F1 H5 Mg3 (space group P2/m)
functional: r²SCAN shifted to the HSE06 gap
RI at 589 nm (43° from the c axis): 1.74
refractive index at 589 nm in a direction 44° from the a axis: 1.79
refractive index n along [010] at λ = 589 nm: 1.80

Al1 La1 Si2 (space group P-3m1)
functional: r2SCAN meta-GGA
L*: 72
colour parameter a*: 5
CIELAB b*: -3
CIELAB chroma: 6

Au1 In1 Pd3 (space group Cmcm)
functional: r2SCAN meta-GGA
PDOS(EF) of palladium 4d orbitals per eV per atom of Pd: 0.37
PDOS(EF) of gold 5d orbitals per eV per atom of Au: 0.097
PDOS(EF) of indium 5s orbitals per eV per atom of In: 0.14
PDOS(EF) of indium 5p orbitals per eV per atom of In: 0.31

C1 Ga2 Ru2 Y2 (space group C2/m)
functional: r2SCAN meta-GGA
formation energy per atom: -0.66 eV per atom

Hf1 Sb6 Sc5 (space group C2/m)
functional: r²SCAN+rVV10
3d-projected electron count per Sc site in the occupied bands: 1.8
EF-referenced center of mass of the occupied Sc 3d partial DOS: -2.51 eV
5d-projected electron count per Hf site in the occupied bands: 2.9
5s-projected electron count per Sb site in the occupied bands: 1.6
EF-referenced center of mass of the occupied Sb 5s partial DOS: -9.79 eV
5p-projected electron count per Sb site in the occupied bands: 4.0

Ba2 Mn1 S4 (space group I4/mmm)
functional: r²SCAN+rVV10
absorption cross section per unit volume of a small sphere in water from 400 to 700 nm: 18 μm²/μm³
absorption cross section per unit volume of a small sphere in water from 700 to 1350 nm: 9.5 μm²/μm³

Th(C2O4)2·4H2O (space group C2/c)
functional: r²SCAN+rVV10
2p-projected electron count per C site in the occupied bands: 1.9
mean energy of the filled carbon 2p states measured from the valence band edge: -6.27 eV
2p-projected electron count per O site in the occupied bands: 4.7
mean energy of the filled oxygen 2p states measured from the valence band edge: -3.22 eV

Ca3 F2 Sn1 (space group Cmcm)
functional: r2SCAN meta-GGA
Pugh's ratio B/G: 1.60
longitudinal speed of sound: 4.98 km/s
shear sound velocity: 2.91 km/s
mean sound velocity vm: 3.22 km/s
Debye characteristic temperature: 338 K
κ_min: 0.75 W m-1 K-1

Au1 Fr1 O2 (space group Cmcm)
functional: r²SCAN+rVV10
EFG tensor eigenvalue Vzz for Fr: 10.5 ×10²¹ V/m²
(Vxx − Vyy)/Vzz at the Fr site: 0.01
EFG tensor eigenvalue Vzz for O: -14.2 ×10²¹ V/m²
(Vxx − Vyy)/Vzz at the O site: 0.36
size of the O NMR quadrupolar coupling CQ: 8.78 MHz
highest NQR transition frequency for O: 2.57 MHz

Ba1 Br6 In1 Rb1 (space group P-31c)
functional: r²SCAN+rVV10
EFG tensor eigenvalue Vzz for Br: 23.8 ×10²¹ V/m²
(Vxx − Vyy)/Vzz at the Br site: 0.31
size of the Br NMR quadrupolar coupling CQ: 178 MHz
highest NQR transition frequency for Br: 90.3 MHz

ScGa2Al3 (space group C2/c)
functional: r2SCAN meta-GGA
Im ε_inter at ħω = 3 eV: 21
Im ε_inter at ħω = 5 eV: 6.4

Ba2 Ge7 Mg12 (space group P-3)
functional: r²SCAN shifted to the HSE06 gap
refractive index in the long-wavelength limit: 4.46
high-frequency dielectric constant ε∞: 19.9
real part of the complex refractive index at 589 nm: 5.18
Δn (long-wavelength limit): 0.166
birefringence value (Δn) at λ = 589 nm: 0.002
direct absorption onset at α = 1 μm⁻¹: 0.69 eV

Li2 Ni3 O6 (space group P-1)
functional: r²SCAN+U
3d-projected electron count per Ni site in the occupied bands: 8.0
mean energy of the filled nickel 3d states measured from the valence band edge: -3.95 eV
2p-projected electron count per O site in the occupied bands: 5.0
mean energy of the filled oxygen 2p states measured from the valence band edge: -3.61 eV

Cl6 Cr1 Li1 Na2 (space group R3)
functional: r²SCAN+U
shortest Cr–Cl bond length: 2.36 Å
shortest Li–Cl bond length: 2.49 Å
shortest Na–Cl bond length: 2.74 Å

Fr2PaI6 (space group Fm-3m)
functional: r²SCAN+rVV10 shifted to the HSE06 gap
refractive index in the long-wavelength limit: 1.88
high-frequency dielectric constant ε∞: 3.54
real part of the complex refractive index at 589 nm: 1.92
Abbe number (νd): 29
direct absorption onset at α = 1 μm⁻¹: 4.20 eV
calculated absorption onset relative to the band gap: 0.99 eV

Al2Se3 (space group I41md)
functional: r2SCAN meta-GGA
Eg (r2SCAN, no SOC): 3.05 eV
measured: Al2Se3 (defect wurtzite, P63mc): band gap 3.1 eV (300 K)

monoclinic FeAsO4 (space group P21/c)
functional: r²SCAN+U
3d-projected electron count per Fe site in the occupied bands: 5.6
mean energy of the filled iron 3d states measured from the valence band edge: -5.37 eV
4s-projected electron count per As site in the occupied bands: 0.5
mean energy of the filled arsenic 4s states measured from the valence band edge: -8.83 eV
4p-projected electron count per As site in the occupied bands: 1.1
mean energy of the filled arsenic 4p states measured from the valence band edge: -4.81 eV

C10H16Br2N2O2S (space group P-1)
functional: r²SCAN+rVV10
2p-projected electron count per C site in the occupied bands: 2.7
mean energy of the filled carbon 2p states measured from the valence band edge: -5.49 eV
1s-projected electron count per H site in the occupied bands: 0.7
mean energy of the filled hydrogen 1s states measured from the valence band edge: -5.47 eV
2p-projected electron count per O site in the occupied bands: 4.7
mean energy of the filled oxygen 2p states measured from the valence band edge: -2.95 eV

Mg1 Pd2 Si1 (space group Cmcm)
functional: r2SCAN meta-GGA
Im ε_inter at ħω = 3 eV: 9.0
Im ε_inter at ħω = 5 eV: 6.6

Ca1 La2 Ni3 Pt6 (space group R-3m)
functional: r2SCAN meta-GGA
5d-projected electron count per Pt site in the occupied bands: 9.0
EF-referenced center of mass of the occupied Pt 5d partial DOS: -3.61 eV

F2 O6 P2 Pt1 (space group P-3)
functional: r²SCAN+rVV10
average net Bader charge per Pt atom: 1.87 e
average net Bader charge per P atom: 3.90 e
average net Bader charge per O atom: -1.34 e
average net Bader charge per F atom: -0.82 e

LiCuGa2Te4 (space group I-4)
functional: r²SCAN+rVV10
average electron effective mass: 0.26 m₀

Li1 O3 Ta1 (space group P2_13)
functional: r2SCAN meta-GGA
formation energy per atom: -2.90 eV per atom
measured: Li1 O3 Ta1 (rhombohedral, R3c): formation enthalpy -1416 kJ/mol (powder, 298 K, oxide melt solution calorimetry with thermochemical cycle)

Ba1 Ge1 Sr1 Zn1 (space group F-43m)
functional: r2SCAN meta-GGA
average Bader volume per Ba atom: 28.5 Å^3
average Bader volume per Sr atom: 21.7 Å^3
average Bader volume per Zn atom: 31.3 Å^3
average Bader volume per Ge atom: 42.0 Å^3